At the r2SCAN level, Mg4RhCu (I422) (+2.25% shear strain between [110] and [001]) shows an electronic DOS in a window of about ±0.2 eV centered on the Fermi energy of 0.225 states/eV per atom, an elastic strain energy of 1.077 meV per atom and a shear component of the stress tensor of 0.850 GPa.
According to PBEsol, Pb3Sn2Se2Te3 (Imm2) has a min. optical phonon freq. at Γ (imag. as negative) of -60.41 cm⁻¹.
According to SevenNet-0 (machine-learned potential), CsAuCaTe2 (Cmme) has an E_f of -1.06 eV atom⁻¹.
At the rVV10 level, Mg2HgI4 (R-3m) shows a c13 of 8.40 GPa, a c33 of 23.13 GPa, a c44 of 5.90 GPa and a Voigt-Reuss-Hill Poisson ratio ν_VRH of 0.277.
At the r²SCAN+D3(BJ) level, A-type Y2O3 (P-3m1) (+1.8% shear strain between [0001] and [11-20]) (remark: without LO-TO splitting) shows a top zone-centre optical mode of 513 cm⁻¹. In the lab, unstrained Y2O3 (Ia-3) shows a highest zone-centre phonon of 592 cm⁻¹ (powder, Raman).
According to r²SCAN+rVV10, AlGa3GeO8 (Cm) has a mean atomic volume of 10.5 A^3/atom.
According to MACE-MPA-0+D3(BJ) (machine-learned potential), R-niobium pentoxide (+2% uniaxial strain along [010]) has a mean atomic volume of 14.6 A^3/atom. As measured, unstrained Nb2O5 (C2/m) has a volume of 14.64 Å³/atom (diffraction).
At the r2SCAN level, CoNi2AgAl4 (P4/mmm) shows an E_f of -0.41 eV atom⁻¹.
According to PBEsol, ZrTi2Al2 (P4/mbm) has an electronic DOS in a window of about ±0.2 eV centered on the Fermi energy of 1.032 states/eV per atom, a shear modulus (VRH average) of 74.67 GPa, a VRH Young's modulus of 184.5 GPa, a c11 of 216.8 GPa, a c12 of 65.91 GPa and a c13 of 77.94 GPa.
According to r2SCAN, Mg5SeTe4 (I-4m2) (on the lattice of Mg5STe4) has a mean nearest-neighbor separation of 2.712 Å and a mean bond length between the Se site and its 4 nearest neighbours of 2.597 Å.
At the PBEsol level, Cu2AlBSe4 (I-4) shows a c13 of 69.63 GPa, a c33 of 121.8 GPa, a c44 of 49.72 GPa, a Voigt-Reuss-Hill Poisson ratio ν_VRH of 0.305, a v_L (polycrystal) of 5.077 km s⁻¹ and a transverse wave speed c_T in a polycrystalline solid of 2.687 km s⁻¹.
According to SevenNet-0 (machine-learned potential), YScAg4 (C2/m) (+1.5% biaxial strain in the (010) plane) has a min. optical phonon freq. at Γ (imag. as negative) of 67.44 cm⁻¹.